Within MACE-MPA-0 (machine-learned potential), Na2ZrSe3 (space group No. 2) is found to have an atomic volume of 25.0 Å³/atom. In experiments on Na2ZrSe3 (C2/m), the volume is 23.81 Å³/atom (diffraction).
Within MACE-MPA-0 (machine-learned potential), alpha-PbO2 (space group Pbcn) is found to have an atomic volume of 14.4 Å³/atom. In the lab, PbO2 (Pbcn) shows a volume of 13.49 Å³/atom (diffraction).
Within r2SCAN, ordered LiTa0.5Nb0.5O3 (space group No. 146) is found to have an atomic volume of 10.5 Å³/atom.
Within PET-OMat-S (machine-learned potential), ordered PbTe0.75S0.25 (space group No. 221) is found to have an atomic volume of 33.6 Å³/atom.
Within PBE+D3(BJ), Bi2InSbTe6 (space group No. 8) is found to have an atomic volume of 32.4 Å³/atom.
Within r2SCAN, Sn4Si3Ge5 (space group Cm) is found to have an atomic volume of 25.9 Å³/atom.
orthorhombic Ca3NAs was studied in PET-MAD-S 1.6 (machine-learned potential), where its atomic volume equals 21.3 Å³/atom. Experiment gives Ca3NAs (Pnma) a volume of 21.45 Å³/atom (diffraction).
Within PBEsol, Te3Se (space group Im-3m) is found to have an atomic volume of 28.8 Å³/atom.
Within revPBE+D3(BJ), ordered AlAs0.25P0.75 (space group No. 215) is found to have an atomic volume of 20.5 Å³/atom.
ordered MgS0.8Se0.2 (space group No. 160) was studied in PET-OMAD-S+D3(BJ) (machine-learned potential), where its atomic volume equals 22.5 Å³/atom.
Within PBEsol, RbGdSe2 (space group No. 166) is found to have an atomic volume of 30.3 Å³/atom. As measured, it has a volume of 30.84 Å³/atom (153 K, diffraction).
Within SevenNet-0+D3(BJ) (machine-learned potential), LaYO2I2 (space group No. 74) is found to have an atomic volume of 23.8 Å³/atom.
Within PET-MAD-S 1.6 (machine-learned potential), YPtSb (space group No. 216) is found to have an atomic volume of 23.7 Å³/atom. Measurements on it find a volume of 23.05 Å³/atom (diffraction).
Within PBE, ordered Sn0.25Si0.75O2 (space group No. 47) is found to have an atomic volume of 9.2 Å³/atom.
Within PBEsol, InAlNSb (space group No. 156) is found to have an atomic volume of 21.4 Å³/atom.
Al3As2Sb (space group Imm2) was studied in AM05, where its atomic volume equals 25.2 Å³/atom.
Mg2CdZn3S3Se3 (space group No. 157) was studied in PET-OMAD-S (machine-learned potential), where its atomic volume equals 22.8 Å³/atom.
Cu6AsPS8 (space group No. 6) was studied in PBE, where its atomic volume equals 18.3 Å³/atom.
Zr2CN (space group No. 166) was studied in PBEsol, where its atomic volume equals 12.3 Å³/atom.
Within PET-OMat-S+D3(BJ) (machine-learned potential), Cs4HfZrI8Br4 (space group C2/m) is found to have an atomic volume of 41.2 Å³/atom.
Within PBEsol, marcasite FeTe2 (space group Pnnm) is found to have an atomic volume of 20.4 Å³/atom. As measured, FeTe2 (Pnnm) has a volume of 21.44 Å³/atom (diffraction).
fluorite-type PtGa2 was studied in PET-OMAD-S (machine-learned potential), where its atomic volume equals 17.3 Å³/atom. Experiment gives it a volume of 17.21 Å³/atom (diffraction).
Within RPBE, zinc-blende ZnSe (space group No. 216) is found to have an atomic volume of 24.4 Å³/atom. In the lab, ZnSe (F-43m) shows a volume of 22.76 Å³/atom (diffraction).
Au4BrCl3 (space group Imm2) was studied in PBE, where its atomic volume equals 29.3 Å³/atom.
zinc-blende AlP was studied in PBEsol, where its atomic volume equals 20.5 Å³/atom.
Within PET-OMAD-S (machine-learned potential), Cd2ZnSTe2 (space group No. 8) is found to have an atomic volume of 28.6 Å³/atom.
Within PBE, RhAl (space group R-3m) is found to have an atomic volume of 13.5 Å³/atom.
Within MACE-MPA-0 (machine-learned potential), α-LiGaO2 is found to have an atomic volume of 9.1 Å³/atom. In the lab, LiGaO2 (Pna21) shows a volume of 10.75 Å³/atom (diffraction).
WMoSi4 (space group C2/m) was studied in LDA, where its atomic volume equals 13.1 Å³/atom.
Within PET-MAD-S 1.6 (machine-learned potential), TlI (space group Fm-3m) is found to have an atomic volume of 43.6 Å³/atom. Measurements on TlI (Pm-3m) find a volume of 36.99 Å³/atom (diffraction).
La2O2Te (space group No. 139) was studied in PBEsol, where its atomic volume equals 21.6 Å³/atom. As measured, La2O2Te (I4/mmm) has a volume of 22.26 Å³/atom (diffraction).
Within RPBE+D3, Ga3PAs2 (space group No. 44) is found to have an atomic volume of 22.7 Å³/atom.